Q: What does DFT-LDA give for Mn2PtNi (space group Pmmm, No. 47) (+1.5% isotropic strain within the (001) plane) (remark: doubtful)?
A: The volume is 11.6 Å³/atom.

Q: What does DFT (PBE) give for Hg2O (space group Pn-3m) (remark: doubtful)?
A: The density of states within about 0.2 eV of the Fermi level is 0.226 states/eV per atom.

Q: What does DFT (PBEsol) give for La2ScAlO6 (space group I4/m) (+0.8% biaxial strain in the (001) plane)?
A: The mean electron effective mass is 0.69 m_e.

Q: What does PET-OMAD-S (machine-learned potential) give for Hg6ZnSeTe6 (space group R3m, No. 160) (+1% axial strain in the [0001] direction)?
A: The energy relative to the unstrained cell is 0.618 meV/atom and the uniaxial stress, positive in tension is 0.577 GPa.

Task: estimate the DFT (PBE) result for MnFeB8 (space group P2/m) (-1% uniaxial strain along [001]).
Answer: net magnetic moment 0.05 μB/atom

Q: What does MEAM (force field) give for MnFe2 (space group C2/m) (-0.8% biaxial strain in the (010) plane)?
A: The volume is 12.0 Å³/atom.

Task: estimate the PBE+U result for Cu4V3MnO8 (space group R-3m, No. 166).
Answer: net magnetic moment 0.10 μB/atom

Task: estimate the DFT (PBEsol) result for ordered Ge0.25Si0.75O2 (space group C2, No. 5).
Answer: volume 14.5 Å³/atom

Q: What does PBE+D3(BJ) give for AlInGa4As6 (space group Cm, No. 8)?
A: The calculated band gap is 0.48 eV.

Task: estimate the PET-OMat-S+D3(BJ) (machine-learned potential) result for ordered In0.5Ga0.5N (space group Pmc21, No. 26).
Answer: formation energy -0.30 eV/atom

Task: estimate the vdW-DF-cx result for K3TaO8 (space group I-42m, No. 121).
Answer: volume 15.2 Å³/atom

Q: What does DFT-LDA give for Pb2TiSnO6 (space group P4mm) (-1.2% uniaxial strain along [001])?
A: The mean transverse strain is 0.297 %.

Task: estimate the MACE-MPA-0+D3(BJ) (machine-learned potential) result for PbGeCO (space group P3m1, No. 156).
Answer: shear modulus (Hill average) 27.27 GPa, Young's modulus (Hill average) 74.99 GPa, elastic constant C11 166.8 GPa, elastic constant C12 75.23 GPa, elastic constant C13 61.84 GPa and elastic constant C33 169.1 GPa

Q: What does GW (G0W0@PBE) give for KLaSn2O6 (space group P4/mmm, No. 123)?
A: The calculated smallest direct gap is 3.024 eV.

Task: estimate the MACE-MPA-0 (machine-learned potential) result for PbGa4 (space group P4/nbm, No. 125).
Answer: shear modulus (Hill average) 4.66 GPa, Young's modulus (Hill average) 13.48 GPa, elastic constant C11 52.72 GPa, elastic constant C12 39.39 GPa, elastic constant C13 31.74 GPa and elastic constant C33 61.16 GPa

Q: What does DFT-LDA give for ZrMoN2 (space group P4/mmm, No. 123)?
A: The density of states within about 0.2 eV of the Fermi level is 0.615 states/eV per atom and the mean Fermi velocity is 5.373 10⁵ m/s.

Q: What does DFT (PBEsol) give for cubic VFeSb (same cell size and shape as NbFeSb)?
A: The shear modulus (Hill average) is 49.49 GPa, the Young's modulus (Hill average) is 130.5 GPa, the elastic constant C11 is 225.7 GPa, the elastic constant C12 is 66.74 GPa and the elastic constant C44 is 35.69 GPa.

Q: What does DFT (PBEsol) give for YScSi2O7 (space group C2, No. 5) (-0.8% isotropic strain within the (100) plane)?
A: The mean electron effective mass is 1.84 m_e.

Task: estimate the r2SCAN meta-GGA result for Li2AgTaO4 (space group P-6m2).
Answer: density of states within about 0.2 eV of the Fermi level 0.182 states/eV per atom

Q: What does HSE06@PBE give for ferruccite (NaBF4) (space group Cmcm, No. 63)?
A: The calculated band gap is 10.35 eV.

Q: What does rev-vdW-DF2 give for MoSeTe (space group P-3m1)?
A: The hole mass (harmonic mean over directions) is 1.261 m_e.

Task: estimate the HSE06@PBE result for BaCaZr2O6 (space group P4/mmm, No. 123).
Answer: calculated smallest direct gap 5.453 eV

Q: What does DFT (PBEsol) give for In2Ga3AlN6 (space group Cm, No. 8) (-3% isotropic strain within the (001) plane)?
A: The longest distance from Ga to its first shell of neighbours is 1.978 Å and the strain normal to the (001) plane is 2.375 %.

Q: What does MACE-MPA-0 (machine-learned potential) give for Ta4Co7Cu (space group C2/m, No. 12) (-1% isotropic strain within the (100) plane)?
A: The volume is 12.7 Å³/atom.

Task: estimate the DFT (PBEsol) result for ordered Mg0.5Zn0.5Se (space group R-3m, No. 166) (+2% axial strain in the [0001] direction) (remark: without LO-TO splitting).
Answer: highest zone-center phonon frequency 267 cm-1

Q: What does r2SCAN meta-GGA give for Si5C3Ge2 (space group R3m, No. 160) (pressurized to 1.5 GPa)?
A: The density of states within about 0.2 eV of the Fermi level is 0.157 states/eV per atom.

Task: estimate the DFT (PBEsol) result for HfFe6Ge6 (space group P6/mmm, No. 191) (opposite spins on successive (0001) layers).
Answer: density of states within about 0.4 eV of the Fermi level 0.847 states/eV per atom, largest spin moment on one atom 1.506 μB and energy relative to the ferromagnetic start -24.70 meV per Fe atom
As measured, HfFe6Ge6 (P6/mmm) has an ordered moment of 1.9 μB (for Fe, powder neutron diffraction at low temperature).

Q: What does DFT (PBEsol) give for ordered Si0.125Ge0.875 (space group P-43m, No. 215) (+2% isotropic strain within the (110) plane)?
A: The density is 4.783 g/cm³, the mean distance to the nearest neighbour is 2.454 Å, the shortest distance from Si to its first shell of neighbours is 2.434 Å, the longest distance from Si to its first shell of neighbours is 2.457 Å and the strain normal to the (110) plane is -0.838 %.

Task: estimate the DFT (PBEsol) result for a free-standing 2D crystal of Sc2Sb2Se3Te3 (remark: doubtful).
Answer: ionization energy 5.37 eV

Task: estimate the PBE+D3(BJ) result for TaMo3S5Te3 (space group Pm, No. 6) (-1.2% isotropic strain within the (001) plane).
Answer: longest distance from Ta to its first shell of neighbours 2.393 Å and strain normal to the (001) plane 0.555 %

Task: estimate the DFT (PBE) result for VCo2Pb (space group Fm-3m, No. 225).
Answer: volume 14.4 Å³/atom

Q: What does r²SCAN+rVV10 give for YVO3 (space group Imma)?
A: The net magnetic moment is 0.40 μB/atom.